First-principles data

formula; symmetry; case; functional; remark; result; experiment
orthorhombic ZnSiN2; Pna21; +1% biaxial strain in the (001) plane; r2SCAN; -; calculated minimum direct energy gap 4.126 eV; -
Ca2O4Ru; Cmce; +1% (001) biaxial strain; PBEsol; -; "DOS within ~0.4 eV of E_F 0.410 states/eV per atom; spin polarization near E_F -10.92 %; largest local spin magnetic moment μ_spin 0.812 μB"; unstrained Ca2O4Ru (S-Pbca (insulating)): ordered moment = 1.3 μB (for Ru, neutron powder diffraction)
MnCoPtNi; Pmmm; +1.5% biaxial strain in the (001) plane; vdW-DF2; -; "DOS within ~0.2 eV of E_F 1.069 states/eV per atom; average v_F 2.985 10⁵ m/s; spin polarization near E_F -55.81 %; largest local spin magnetic moment μ_spin 3.672 μB; energy difference ΔE with respect to the unstrained lattice 2.292 meV atom⁻¹; mean biaxial stress (tension positive) 2.083 GPa"; -
MoNSiV; R3m; pressure: 1.5 GPa; PBEsol; -; calculated band gap E_g 0.0 eV; -
GeSiW; Ibam; +1.2% uniaxial strain parallel to [010]; r2SCAN; -; mean atomic volume 14 Å³/atom; -
HfZr2S6; -; sheet, +3% uniaxial strain in its plane, at right angles to a shortest lattice vector; HSE06@PBE; -; calculated band gap E_g 2.1 eV; -
rhombohedral BaTiO3; R3m; -; LDA; -; calculated minimum direct energy gap 2.990 eV; BaTiO3 (tetragonal, P4mm): smallest direct gap = 3.13 eV (single crystal, 298 K, from k^2 extrapolation, optical absorption edge)
ordered Ga0.75Al0.25N; P3m1; -0.8% uniaxial strain parallel to [0001]; PBEsol; -; "m_h* (harmonic average over directions) 0.494 m_0; energy difference ΔE with respect to the unstrained lattice 0.800 meV atom⁻¹; axial stress under uniaxial loading (tensile positive) -2.761 GPa"; -
AsAuSSe; R3m; pressure: 3 GPa; revPBE; -; m_e* 0.21 m_0; -
C2TaW; P4/mmm; -; PBE; -; heat of formation -0.2 eV atom⁻¹; -
HgMg3S3Te; Cm; -; PBE+D3; -; calculated band gap E_g 1.1 eV; -
Fe2Mn3Ni5; P4/mmm; -; PBEsol; -; total magnetic moment per atom 2.0 Bohr magnetons per atom; -
Mg6S5Se; P3m1; -; MACE-MPA-0 (machine-learned potential); -; heat of formation -1.4 eV atom⁻¹; -
ordered Mg0.625Cd0.375Se; P222; -; PET-MAD-S 1.6 (machine-learned potential); -; "Hill shear modulus 17.21 GPa; Young's modulus (Voigt–Reuss–Hill average) 46.12 GPa"; -
CdFeOS; R3m; -0.5% uniaxial strain parallel to [0001]; PBEsol; doubtful: the average over energy may be far from the value at the Fermi level itself, and can even change the other way; DOS within ~0.2 eV of E_F 0.699 states/eV per atom; -
TiOsP; P-62m; -2% biaxial strain in the (10-10) plane; PBEsol; -; "energy difference ΔE with respect to the unstrained lattice 16.72 meV atom⁻¹; mean biaxial stress (tension positive) -9.745 GPa"; -
NbW; Cmmm; -; r2SCAN; -; "DOS within ~0.2 eV of E_F 0.643 states/eV per atom; average v_F 7.272 10⁵ m/s; Hill shear modulus 69.78 GPa; Young's modulus (Voigt–Reuss–Hill average) 191.1 GPa; Poisson's ratio ν_H in the Hill approximation 0.370; speed of sound (longitudinal, polycrystalline) 4.962 km s⁻¹"; -
PtS4Zr; P2/m; +2% uniaxial strain parallel to [001]; GW (G₀W₀@PBE); -; calculated band gap E_g 1.2 eV; -
AlInPSb; Pmm2; -; PBE; without LO-TO splitting; maximum zone-center phonon frequency (no LO-TO splitting) 350 cm-1; -
CoTe; P6_3/mmc; -; WC; -; DOS within ~0.4 eV of E_F 0.922 states/eV per atom; -
ordered W0.5Mo0.5S2; -; atomically thin sheet, uniaxial strain ε_yy = +0.75%, y in-plane and ⊥ shortest lattice vector; r2SCAN; -; electron affinity (EA) 4.3 eV; -
Ge3Pb; P3m1; lattice parameters set to SnGe3 values; r2SCAN; -; "average distance from each atom to its closest neighbor 2.497 Å; average distance from the Pb site to its 4 nearest neighbors 2.635 Å"; -
AlBi2MnO6; R3; -; MACE-MPA-0 (machine-learned potential); -; lowest zone-center optical phonon frequency (negative if imaginary) -235.7 cm-1; -
hcp Zn; -; -2% uniaxial strain parallel to [0001]; r2SCAN; doubtful; energy difference ΔE with respect to the unstrained lattice 2.575 meV atom⁻¹; -
Br6MgPbSn; P312; pressure: 8 GPa; r2SCAN; -; calculated minimum direct energy gap 2.051 eV; -
O7RuSr3Zr; I4mm; pressure: 4 GPa; SevenNet-l3i5 (machine-learned potential); -; mean atomic volume 14 Å³/atom; -
Ag9Bi2In; P-6m2; -; PBE; -; "density 9.848 g/cc; average distance from each atom to its closest neighbor 2.946 Å; unit-cell parameter a 3.206 Å; cell parameter along the c axis 28.49 Å; average distance from the Bi site to its 12 nearest neighbors 3.210 Å"; -
CoBr2; -; sheet, +2.4% uniaxial strain along a shortest lattice vector, other dimensions held; PET-OMat-S (machine-learned potential); -; "energy difference ΔE with respect to the unstrained lattice 2.440 meV atom⁻¹; uniaxial membrane stress (negative in compression) 0.786 N/m"; -
21R-CSi; R3m; +3.6% biaxial strain in (0001), no Poisson relaxation; PBE; -; m_e* 0.41 m_0; unstrained CSi (phase not stated): electron mass = 0.6 m_e (mean value)
cubic O3PbTi; Pm-3m; optimization started from an orthorhombic Pmmm cell; B3LYP; -; calculated minimum direct energy gap 3.185 eV; -
BaN2Si; P-6m2; -; r2SCAN+rVV10; -; calculated band gap E_g 0.0 eV; BaN2Si (Cmce): band gap = 4.1 eV (powder, diffuse reflectance)
CoPb2S4Zn; P4/mmm; pressure: 1 GPa; WC; -; "DOS within ~0.2 eV of E_F 0.570 states/eV per atom; spin polarization near E_F -74.46 %; largest local spin magnetic moment μ_spin 1.420 μB"; -